{"formula": "half-Heusler TiCoSb", "sg": "F-43m", "case": "+2.4% biaxial strain in the (001) plane", "xc": "HSE06", "calculated E_g^dir [eV]": 2.372}
{"formula": "w-BN", "experiment": "BN (hexagonal (h-BN), P63/mmc): smallest direct gap = 6.45 eV (film, doped, 300 K, photocurrent excitation spectroscopy)", "xc": "PBE", "calculated E_g^dir [eV]": 8.229}
{"formula": "CdZnSSe", "sg": "#156", "experiment": "Cd0.5Zn0.5S0.5Se0.5 (wurtzite, P63mc): band gap = 2.45 eV (film, 300 K, optical transmission)", "xc": "rSCAN", "calculated E_g^dir [eV]": 1.729}
{"formula": "ordered Sc₀.₅Al₀.₅N", "sg": "#156", "case": "(0001)-plane biaxial strain: +2.4%", "xc": "HSE06", "calculated E_g^dir [eV]": 4.037}
{"formula": "rhombohedral LaAlO₃", "case": "under 4 GPa", "experiment": "LaAlO3 (R-3c) at ambient pressure: band gap = 5.6 eV (single crystal, optical measurement)", "xc": "WC", "calculated E_g^dir [eV]": 3.866}
{"formula": "monoclinic ZrO2", "sg": "P21/c", "experiment": "smallest direct gap = 5.3 eV (monoclinic, electron energy loss spectroscopy)", "xc": "HSE06@PBE", "calculated E_g^dir [eV]": 5.631}
{"formula": "Li3Sb", "sg": "Fm-3m", "experiment": "Li3Sb (Fm-3m): smallest direct gap = 3.1 eV (film, optical)", "xc": "LDA", "calculated E_g^dir [eV]": 2.707}
{"formula": "rock-salt PbTe", "case": "(001)-plane biaxial strain: +0.75%", "experiment": "unstrained PbTe (rocksalt, Fm-3m): smallest direct gap = 0.32 eV (300 K, direct)", "xc": "PBE0", "calculated E_g^dir [eV]": 1.625}
{"formula": "ordered Si₀.₅Sn₀.₅", "sg": "#187", "xc": "GW (G₀W₀@PBE)", "calculated E_g^dir [eV]": 0.527}
{"formula": "Cu2O", "sg": "Pn-3m", "case": "-0.5% biaxial strain in the (001) plane", "experiment": "unstrained Cu2O (cuprite, Pn-3m): band gap = 2.1 eV", "xc": "LDA (VWN)", "calculated E_g^dir [eV]": 0.576}
{"formula": "MgS (magnesium sulfide)", "sg": "#216", "xc": "GW (G₀W₀@PBEsol)", "calculated E_g^dir [eV]": 5.070}
{"formula": "cubic SrF₂", "sg": "#225", "xc": "HSE06@PBE", "calculated E_g^dir [eV]": 9.175}
{"formula": "KF (potassium fluoride)", "sg": "#225", "case": "under 6 GPa", "experiment": "KF (rock salt, Fm-3m) at ambient pressure: band gap = 10.8 eV (mostly low-temperature values)", "xc": "LDA", "calculated E_g^dir [eV]": 6.763}
{"formula": "Cs2SeCl6", "sg": "Fm-3m", "xc": "HSE06", "calculated E_g^dir [eV]": 3.585}
{"formula": "KBr (potassium bromide)", "sg": "#225", "case": "in the unit cell of KI", "experiment": "unstrained KBr (Fm-3m): band gap = 7.4 eV", "xc": "HSE06@PBE", "calculated E_g^dir [eV]": 5.088}
{"formula": "CsO3Cl", "sg": "R3m", "xc": "PBEsol", "calculated E_g^dir [eV]": 5.231}
{"formula": "InAl2PAs2", "sg": "P3m1", "xc": "HSE06@PBE", "calculated E_g^dir [eV]": 1.704}
{"formula": "wurtzite GaN", "sg": "P63mc", "experiment": "band gap = 3.42 eV (direct)", "xc": "PBE+D3", "calculated E_g^dir [eV]": 1.815}
{"formula": "chalcopyrite ZnGeP₂", "experiment": "smallest direct gap = 2.37 eV (chalcopyrite, 300 K, A transition, pseudodirect material)", "xc": "HSE06@PBE", "calculated E_g^dir [eV]": 2.030}
{"formula": "Cs₂PbCl₆ (cesium lead chloride)", "sg": "#225", "xc": "HSE06", "calculated E_g^dir [eV]": 2.544}
{"formula": "wurtzite BP", "sg": "P63mc", "case": "at 2 GPa", "experiment": "BP (F-43m): smallest direct gap = 4.25 eV (film, photo- and electroreflectance)", "xc": "HSE06@PBE", "calculated E_g^dir [eV]": 3.599}
{"formula": "CdGeN₂", "sg": "#166", "case": "in the unit cell of ZnGeN₂", "xc": "PBE+rVV10L+U", "calculated E_g^dir [eV]": 1.765}
{"formula": "ScPO₄", "sg": "#141", "case": "in the unit cell of YPO₄", "xc": "HSE06", "calculated E_g^dir [eV]": 6.231}
{"formula": "MgZn₂O₃ (magnesium zinc oxide)", "sg": "#139", "experiment": "MgZn2O3 (alloy, P63mc): band gap = 3.99 eV (film, optical transmission)", "xc": "PBEsol", "calculated E_g^dir [eV]": 2.688}
{"formula": "antifluorite Na₂Se", "xc": "PBE", "calculated E_g^dir [eV]": 1.871}
{"formula": "zinc-blende ZnSe", "sg": "F-43m", "case": "-2% biaxial strain in the (001) plane", "experiment": "unstrained ZnSe (cubic, F-43m): band gap = 2.6 eV", "xc": "PBE0@PBE", "calculated E_g^dir [eV]": 3.138}
{"formula": "B₂AsSb", "sg": "#160", "xc": "HSE06@PBE", "calculated E_g^dir [eV]": 2.139}
{"formula": "AlAs (aluminum arsenide)", "experiment": "smallest direct gap = 2.95 eV (zincblende, 300 K)", "xc": "mBJ", "calculated E_g^dir [eV]": 2.882}
{"formula": "β-Li₃N", "xc": "PBE", "calculated E_g^dir [eV]": 2.168}
{"formula": "marcasite-type FeSe₂", "case": "(100)-plane biaxial strain: -1.2%", "xc": "GW (G₀W₀@PBE)", "calculated E_g^dir [eV]": 1.038}
{"formula": "ZnTe (zinc telluride)", "experiment": "band gap = 2.3 eV (bulk)", "xc": "B3LYP", "calculated E_g^dir [eV]": 2.565}
{"formula": "InYAl₂N₄ (indium yttrium aluminum nitride)", "sg": "#82", "xc": "PBE0@PBE", "calculated E_g^dir [eV]": 4.054}